First-principles data

[SCAN] Cu3SbSe4 (I-42m), Si substituting for Sb, 1 in 4 (remark: doubtful: it includes the strain energy of another functional's geometry): substitutional energy = -0.99 eV
[DFT (PBE)] Fe-Mo-Ni compound Fe2MoNi2 (C2/m): density = 8.869 g cm⁻³, mean nearest-neighbour distance = 2.444 Å, cell length a = 11.70 Å, cell length b = 4.199 Å, c lattice constant = 2.519 Å, interaxial angle β in the conventional cell = 100.5 °
[PBE+D3(BJ)] SnCuO2 (tin copper oxide) (P4mm), two-dimensional crystal, layer number N = 1: cleavage energy E_cl = 0.36 J/m2
[r2SCAN meta-GGA] pentatantalum trisilicide (Fmmm), neutral silicon vacancy defect (10-fold site), 32-atom host supercell: mean outward NN displacement Δr around the defect = -0.012 Å, displacement d_max of the most displaced host atom = 0.068 Å
[PET-OMAD-S (machine-learned potential)] VMoC (vanadium molybdenum carbide) (I-4m2): G_Hill = 79.69 GPa, VRH Young's modulus = 210.4 GPa, C11 = 492.6 GPa, C12 = 142.8 GPa, C13 = 161.0 GPa, C33 = 159.2 GPa
[r2SCAN+rVV10] NbWSe4 (P-6m2), neutral W vacancy, 24-atom cell, from the pure elements: formation energy E_f = 4.82 eV
[HSE06@PBE] 3R-tungsten disulphide (R3m), two-dimensional crystal, layer number N = 1: conduction band minimum below the vacuum level = 3.41 eV
[DFT (PBEsol)] SnGe (tin germanide) (R-3m), (0001)-oriented surface, H-terminated 14.1 Å slab: surface energy referenced to the bulk and molecular H2 = 0.424 J/m2
[DFT-LDA] orthorhombic germanium monoselenide, two-dimensional crystal, N = 3 layers: E_vac − E_VBM = 4.76 eV; vs experiment: GeSe (orthorhombic (GeS-type, Pnma)): ionisation energy 5.47 eV (photoemission)
[DFT (PBE)] CdHg2S3 (P3m1) (remark: doubtful: it includes the strain energy of another functional's geometry): ΔE_f = -0.28 eV per atom
[r2SCAN meta-GGA] diindium tritelluride (Immm), neutral tellurium vacancy defect (site 1 of 4), 30-site supercell, μ_In at the In-rich limit (remark: doubtful: it includes the strain energy of another functional's geometry): formation energy E_f = 0.44 eV
[HSE06 hybrid DFT] Sn2GeSi(11-20) surface (R3m), H-terminated 8.6 Å slab: calculated energy gap = 1.66 eV
[DFT (PBE)] Li2PtH4 (lithium platinum hydride) (I4/mmm), neutral lithium vacancy defect, 28-site supercell, all Δμ = 0 relative to the elemental phases (remark: doubtful: it includes the strain energy of another functional's geometry): formation energy E_f = 3.66 eV
[r2SCAN meta-GGA] W-Mo compound WMo2 (P-3m1), (10-10)-oriented surface, slab thickness = 3.8 Å: workfunction = 4.04 eV
[r2SCAN+rVV10] Mg3ICl5 (P31m), two-dimensional crystal, N = 2 layers: calculated minimum direct band gap = 5.618 eV
[r2SCAN meta-GGA] Ag-In compound Ag2In (R3m), (11-20)-oriented surface, slab thickness = 6.1 Å (remark: doubtful: it includes the strain energy of another functional's geometry): specific surface energy = 0.68 J/m2